DFT results

With r²SCAN, we obtain for GdAl2 [Fd-3m] an energy of formation of -0.57 eV/atom.
Calculations on Ba3GeO [Pnma] with r2SCAN+rVV10 yield an energy of formation of -1.56 eV/atom.
Calculations on lanthanum stannate (La2Sn2O7) [No. 227] with HSE yield an energy of formation of -2.64 eV/atom. Measurements on it find a formation enthalpy of -3091 kJ/mol (drop solution calorimetry with the oxides' enthalpies).
Calculations on AlAg3 [No. 146] with r²SCAN yield an energy of formation of -0.06 eV/atom.
With r²SCAN, we obtain for Fe5Co2 [R-3m] an energy of formation of -0.15 eV/atom.
With r²SCAN, we obtain for GaGeO3 [No. 162] an energy of formation of -1.82 eV/atom.
With r²SCAN, we obtain for GaGd3O6 [No. 36] an energy of formation of -3.35 eV/atom.
Calculations on thallic arsenate (TlAsO4) [No. 88] with r2SCAN+rVV10 yield an energy of formation of -1.20 eV/atom.
With r2SCAN+U, we obtain for cubic double perovskite barium zinc tungstate an energy of formation of -2.70 eV/atom.
With r²SCAN, we obtain for RuPSe [No. 14] an energy of formation of -0.54 eV/atom.
Calculations on warwickite-type MgScO4B with r²SCAN yield an energy of formation of -3.22 eV/atom.
With GGA-PBEsol, we obtain for CrMgB4 [No. 55] an energy of formation of -0.27 eV/atom.
Calculations on pseudobrookite-type TiGa2O5 with r2SCAN+rVV10 yield an energy of formation of -2.56 eV/atom.
Calculations on ordered CuAlTe0.5S1.5 [No. 5] with r²SCAN yield an energy of formation of -0.79 eV/atom.
Calculations on MoCaN2 [No. 194] with r²SCAN yield an energy of formation of -1.08 eV/atom.
Calculations on Bi2La4O9 [No. 1] with r2SCANh yield an energy of formation of -2.83 eV/atom.
Calculations on nickel monosilicide (NiSi) [No. 59] with r²SCAN yield an energy of formation of -0.41 eV/atom. In the lab, NiSi (Pnma) shows a formation enthalpy of -86.3 kJ/mol.
With r²SCAN, we obtain for Cr4SiS8 [No. 216] an energy of formation of -0.93 eV/atom.
With r2SCAN+rVV10, we obtain for Pb7TeBr12 [No. 148] an energy of formation of -0.94 eV/atom.
With r²SCAN, we obtain for Ga3Hf2 [No. 43] an energy of formation of -0.57 eV/atom.
With r²SCAN, we obtain for SnNi2Ca [No. 51] an energy of formation of -0.33 eV/atom.
Calculations on ScCa2SbO6 [No. 14] with r²SCAN yield an energy of formation of -2.97 eV/atom.
Calculations on FeLiP [No. 129] with r²SCAN yield an energy of formation of -0.54 eV/atom.
Calculations on diiron silicide (Fe2Si) [No. 164] with r²SCAN yield an energy of formation of -0.21 eV/atom. Measurements on Fe2Si (phase not stated) find a formation enthalpy of -77.9 kJ/mol.
With r²SCAN, we obtain for VAgRb2S4 [No. 70] an energy of formation of -1.14 eV/atom.
With r2SCAN+rVV10, we obtain for CdBeTe2 [P-4m2] an energy of formation of -0.43 eV/atom.
Calculations on spinel zinc aluminum selenide with r²SCAN yield an energy of formation of -0.95 eV/atom.
Calculations on CdNiLa [No. 63] with r²SCAN yield an energy of formation of -0.33 eV/atom.
Calculations on skippenite (Bi2TeSe2) [R-3m] with HSE06+D3 yield an energy of formation of -0.34 eV/atom. As measured, it has a formation enthalpy of -128 kJ/mol, or -0.265 eV/atom.
Calculations on CsCl-type RhSm with r²SCAN yield an energy of formation of -0.77 eV/atom.
Calculations on cristobalite-like GeSe2 [I-42d] with r2SCAN+rVV10 yield an energy of formation of -0.30 eV/atom. Measurements on GeSe2 (phase not stated) find a formation enthalpy of -90 kJ/mol, or -0.311 eV/atom (298 K).
With r²SCAN, we obtain for FeGd3O6 [No. 36] an energy of formation of -3.24 eV/atom.